Simulation summary

When a neutral C interstitial in Y3N2 [R-3m] (35-atom cell, N-rich) is calculated with HSE06 (remark: doubtful: it includes the strain energy of another functional's geometry), the formation energy is -0.8 eV.
We ran LDA on a substitutional Ru impurity at the Co site (Ru<sub>Co</sub>) (next to 6 Co, 3 Fe and 3 Ni) in FeCoNi<sub>3</sub> [No. 156] (12.5% Ru-doped) and found that its density of states within about 0.4 eV of the Fermi level is 1.456 states/eV per atom, its spin polarisation near the Fermi level is -27.03 %, its net spin moment of the cell is 38.16 μB and its largest spin moment on one atom is 2.164 μB.
When a (010) slab of BeZnS<sub>2</sub> [No. 26] (18.8-Å-thick slab) is calculated with r2SCAN+D3(BJ) (remark: doubtful: it includes the strain energy of another functional's geometry), the surface energy is 0.8 J/m².
When a neutral Ge-site vacancy (V<sub>Ge</sub>) in BaYCu<sub>2</sub>Ge<sub>2</sub> [No. 164] (supercell size: 24 atoms) is calculated with r²SCAN, the mean outward shift of the defect site's first shell of neighbours is 0.174 Å and the largest shift of a host atom is 0.193 Å.
We ran PBEsol on a substitutional Sr impurity at the Eu site (Sr<sub>Eu</sub>) in EuLaI<sub>4</sub> [No. 15] (on 1 of 4 sublattice sites) and found that its spin polarisation near the Fermi level is 11.87 %, its net spin moment of the cell is 21.19 μB and its largest spin moment on one atom is 6.956 μB.
We ran r²SCAN on a neutral Ta vacancy in Ti3Ta2Ge3 [P63/mcm] (32-atom cell) and found that its density of states within about 0.4 eV of the Fermi level is 0.661 states/eV per atom.
When CsCrI3 [Pbcn] is calculated with r²SCAN, the largest spin moment on one atom is 3.816 μB. Measurements on CsCrI3 (β, Pbcn) find an ordered moment of 3.16 μB (for Cr, 1.2 K, neutron diffraction).
We ran PBEsol on Sc<sub>8</sub>Hf<sub>2</sub>Zr [No. 2] (remark: doubtful: it relaxed to a cell whose proportions differ from the given one's by over 8%; without LO-TO splitting) and found that its highest zone-center phonon frequency is 215 cm⁻¹.
When TiVSi4 [C2/m] is calculated with SevenNet-l3i5 (machine-learned potential), the shear modulus (Hill average) is 54.62 GPa, the Young's modulus (Hill average) is 144.9 GPa, the Poisson's ratio (Hill average) is 0.327, the longitudinal speed of sound in a polycrystal is 7.061 km/s, the transverse speed of sound in a polycrystal is 3.582 km/s and the elastic Debye temperature is 499.2 K.
When ZrRh [Cmcm] is calculated with optPBE-vdW, the volume is 18 Å³ per atom. In the lab, ZrRh (Pm-3m) shows a volume of 17.89 Å³/atom (diffraction).
We ran HSE06 on a substitutional Pd impurity at the Pt site (Pd<sub>Pt</sub>) (site 1 of 5) in NbMnPt<sub>14</sub> [No. 123] (on 1 of 28 sublattice sites) and found that its density of states within about 0.4 eV of the Fermi level is 0.632 states/eV per atom, its spin polarisation near the Fermi level is -12.55 %, its net spin moment of the cell is 15.53 μB and its largest spin moment on one atom is 4.364 μB.
We ran r²SCAN on a substitutional B impurity at the Si site (B<sub>Si</sub>) (site 1 of 2) in Ta<sub>2</sub>MoSi<sub>2</sub>C<sub>5</sub> [No. 156] (on 1 of 8 sublattice sites) and found that its lattice constant a is 3.204 Å, its lattice constant c is 13.69 Å, its mean distance from the doped site to its 4 nearest neighbours is 1.815 Å and its change in volume per atom is -1.387 %.